DFT results

r²SCAN+U run on NiTiTeO6 (P42nm), temperature: 300 (remark: without scattering by spins) finished: largest principal value of the r2SCAN+U BTE lattice thermal conductivity tensor at room temperature = 15.71 W/m-K, average κL at room temperature without isotope scattering (r2SCAN+U, phonon BTE) = 15.94 W/m-K, κph,a (300 K, r2SCAN+U BTE) = 15.71 W/m-K, κ_lat,b (300 K, BTE, r²SCAN+U) = 15.71 W/m-K, c-axis lattice thermal conductivity at room temperature from the Boltzmann transport equation with r2SCAN+U = 15.54 W/m-K
r²SCAN+U run on orthorhombic NiSO4 (Cmcm, No. 63), temperature: 300 (remark: without scattering by spins) finished: largest principal value of the r2SCAN+U BTE lattice thermal conductivity tensor at room temperature = 13.08 W/m-K, average κL at room temperature without isotope scattering (r2SCAN+U, phonon BTE) = 10.88 W/m-K, κph,a (300 K, r2SCAN+U BTE) = 13.08 W/m-K, κ_lat,b (300 K, BTE, r²SCAN+U) = 9.56 W/m-K, c-axis lattice thermal conductivity at room temperature from the Boltzmann transport equation with r2SCAN+U = 9.42 W/m-K
r²SCAN+U run on orthorhombic TiV2O4 (Cmmm, No. 65), temperature: 300 (remark: without scattering by spins) finished: largest principal value of the r2SCAN+U BTE lattice thermal conductivity tensor at room temperature = 21.77 W/m-K, average κL at room temperature without isotope scattering (r2SCAN+U, phonon BTE) = 13.64 W/m-K, κph,a (300 K, r2SCAN+U BTE) = 10.27 W/m-K, κ_lat,b (300 K, BTE, r²SCAN+U) = 8.73 W/m-K, c-axis lattice thermal conductivity at room temperature from the Boltzmann transport equation with r2SCAN+U = 21.77 W/m-K
r²SCAN+U run on inverse spinel NiFe2O4 (P4122, No. 91), temperature: 300 (remark: without scattering by spins) finished: largest principal value of the r2SCAN+U BTE lattice thermal conductivity tensor at room temperature = 28.14 W/m-K, average κL at room temperature without isotope scattering (r2SCAN+U, phonon BTE) = 27.01 W/m-K, κph,a (300 K, r2SCAN+U BTE) = 26.10 W/m-K, κ_lat,b (300 K, BTE, r²SCAN+U) = 26.10 W/m-K, c-axis lattice thermal conductivity at room temperature from the Boltzmann transport equation with r2SCAN+U = 28.14 W/m-K [experiment: NiFe2O4 (Fd-3m): thermal conductivity = 12.3 W/(m K) (polycrystal, 93.3% dense, 300 K, laser flash diffusivity); NiFe2O4 (inverse spinel, Fd-3m): thermal conductivity = 3.8 W/(m K) (298 K, approximate value)]
r²SCAN+U run on LaMoO3 (Pnma), temperature: 300 (remark: without scattering by spins) finished: largest principal value of the r2SCAN+U BTE lattice thermal conductivity tensor at room temperature = 5.38 W/m-K, average κL at room temperature without isotope scattering (r2SCAN+U, phonon BTE) = 5.30 W/m-K, κph,a (300 K, r2SCAN+U BTE) = 5.32 W/m-K, κ_lat,b (300 K, BTE, r²SCAN+U) = 5.05 W/m-K, c-axis lattice thermal conductivity at room temperature from the Boltzmann transport equation with r2SCAN+U = 5.38 W/m-K
r²SCAN+U run on α-Fe2O3 (R-3c, No. 167), temperature: 300 (remark: without scattering by spins) finished: largest principal value of the r2SCAN+U BTE lattice thermal conductivity tensor at room temperature = 15.27 W/m-K, average κL at room temperature without isotope scattering (r2SCAN+U, phonon BTE) = 14.64 W/m-K, κph,a (300 K, r2SCAN+U BTE) = 14.26 W/m-K, κ_lat,b (300 K, BTE, r²SCAN+U) = 14.26 W/m-K, c-axis lattice thermal conductivity at room temperature from the Boltzmann transport equation with r2SCAN+U = 15.27 W/m-K [experiment: thermal conductivity = 14.8 W/(m K) (haematite, single crystal, in the basal plane, 298 K), thermal conductivity = 12.1 W/(m K) (haematite, single crystal, along c, 298 K)]
r²SCAN+U run on triclinic NaMn3(CO3)4 (P-1, No. 2), temperature: 300 (remark: without scattering by spins) finished: largest principal value of the r2SCAN+U BTE lattice thermal conductivity tensor at room temperature = 4.39 W/m-K, average κL at room temperature without isotope scattering (r2SCAN+U, phonon BTE) = 3.62 W/m-K, κph,a (300 K, r2SCAN+U BTE) = 3.85 W/m-K, κ_lat,b (300 K, BTE, r²SCAN+U) = 4.22 W/m-K, c-axis lattice thermal conductivity at room temperature from the Boltzmann transport equation with r2SCAN+U = 3.36 W/m-K
r²SCAN+U run on monoclinic Nd2MnPdO6 (P21/c, No. 14), temperature: 300 (remark: without scattering by spins) finished: largest principal value of the r2SCAN+U BTE lattice thermal conductivity tensor at room temperature = 5.11 W/m-K, average κL at room temperature without isotope scattering (r2SCAN+U, phonon BTE) = 4.83 W/m-K, κph,a (300 K, r2SCAN+U BTE) = 4.76 W/m-K, κ_lat,b (300 K, BTE, r²SCAN+U) = 4.54 W/m-K, c-axis lattice thermal conductivity at room temperature from the Boltzmann transport equation with r2SCAN+U = 5.06 W/m-K
r²SCAN+U run on hollandite-type MnO2, temperature: 300 (remark: without scattering by spins) finished: largest principal value of the r2SCAN+U BTE lattice thermal conductivity tensor at room temperature = 108.89 W/m-K, average κL at room temperature without isotope scattering (r2SCAN+U, phonon BTE) = 60.63 W/m-K, κph,a (300 K, r2SCAN+U BTE) = 36.38 W/m-K, κ_lat,b (300 K, BTE, r²SCAN+U) = 36.38 W/m-K, c-axis lattice thermal conductivity at room temperature from the Boltzmann transport equation with r2SCAN+U = 108.89 W/m-K [experiment: thermal conductivity = 0.65 W/(m K) (α, 300 K, n-type, hydrothermally synthesized sample)]
r²SCAN+U run on monoclinic Al2VO5 (C2/c, No. 15), temperature: 300 (remark: without scattering by spins) finished: largest principal value of the r2SCAN+U BTE lattice thermal conductivity tensor at room temperature = 15.84 W/m-K, average κL at room temperature without isotope scattering (r2SCAN+U, phonon BTE) = 14.91 W/m-K, κph,a (300 K, r2SCAN+U BTE) = 14.51 W/m-K, κ_lat,b (300 K, BTE, r²SCAN+U) = 14.43 W/m-K, c-axis lattice thermal conductivity at room temperature from the Boltzmann transport equation with r2SCAN+U = 15.44 W/m-K
r²SCAN+U run on BeGeN2 (I-42d), temperature: 300 finished: largest principal value of the r2SCAN+U BTE lattice thermal conductivity tensor at room temperature = 88.21 W/m-K, average κL at room temperature without isotope scattering (r2SCAN+U, phonon BTE) = 95.30 W/m-K, 4-phonon to total scattering rate ratio τ_4ph⁻¹/τ_tot⁻¹ for heat-carrying modes (phonon BTE, r2SCAN+U, 300 K) = 1.0 %, phonon mean free path at 50% cumulative lattice thermal conductivity at room temperature (BTE, r2SCAN+U) = 257.1 nm, κph,a (300 K, r2SCAN+U BTE) = 74.20 W/m-K, κ_lat,b (300 K, BTE, r²SCAN+U) = 74.20 W/m-K
r²SCAN+U run on trigonal NiAsO3 (P-31m, No. 162), temperature: 300, grain: 50 (remark: without scattering by spins) finished: largest principal value of the r2SCAN+U BTE lattice thermal conductivity tensor at room temperature = 21.20 W/m-K, average κL at room temperature without isotope scattering (r2SCAN+U, phonon BTE) = 19.22 W/m-K, κph,a (300 K, r2SCAN+U BTE) = 21.20 W/m-K, κ_lat,b (300 K, BTE, r²SCAN+U) = 21.20 W/m-K, c-axis lattice thermal conductivity at room temperature from the Boltzmann transport equation with r2SCAN+U = 14.74 W/m-K
r²SCAN+U run on triclinic SnV6O12 (P-1, No. 2), temperature: 300 (remark: without scattering by spins) finished: largest principal value of the r2SCAN+U BTE lattice thermal conductivity tensor at room temperature = 5.17 W/m-K, average κL at room temperature without isotope scattering (r2SCAN+U, phonon BTE) = 4.71 W/m-K, κph,a (300 K, r2SCAN+U BTE) = 4.51 W/m-K, κ_lat,b (300 K, BTE, r²SCAN+U) = 5.04 W/m-K, c-axis lattice thermal conductivity at room temperature from the Boltzmann transport equation with r2SCAN+U = 4.36 W/m-K
r²SCAN+U+rVV10 run on hexagonal Ni2Mn3O8 (P63mc, No. 186), temperature: 300 (remark: without scattering by spins) finished: largest principal value of the r2SCAN+U BTE lattice thermal conductivity tensor at room temperature = 12.71 W/m-K, average κL at room temperature without isotope scattering (r2SCAN+U, phonon BTE) = 10.35 W/m-K, κph,a (300 K, r2SCAN+U BTE) = 12.71 W/m-K, κ_lat,b (300 K, BTE, r²SCAN+U) = 12.71 W/m-K, c-axis lattice thermal conductivity at room temperature from the Boltzmann transport equation with r2SCAN+U = 5.26 W/m-K
r²SCAN+U run on triclinic Fe3Ga2(PO4)4 (P-1, No. 2), temperature: 300 (remark: without scattering by spins) finished: largest principal value of the r2SCAN+U BTE lattice thermal conductivity tensor at room temperature = 3.22 W/m-K, average κL at room temperature without isotope scattering (r2SCAN+U, phonon BTE) = 2.56 W/m-K, κph,a (300 K, r2SCAN+U BTE) = 2.19 W/m-K, κ_lat,b (300 K, BTE, r²SCAN+U) = 2.83 W/m-K, c-axis lattice thermal conductivity at room temperature from the Boltzmann transport equation with r2SCAN+U = 2.35 W/m-K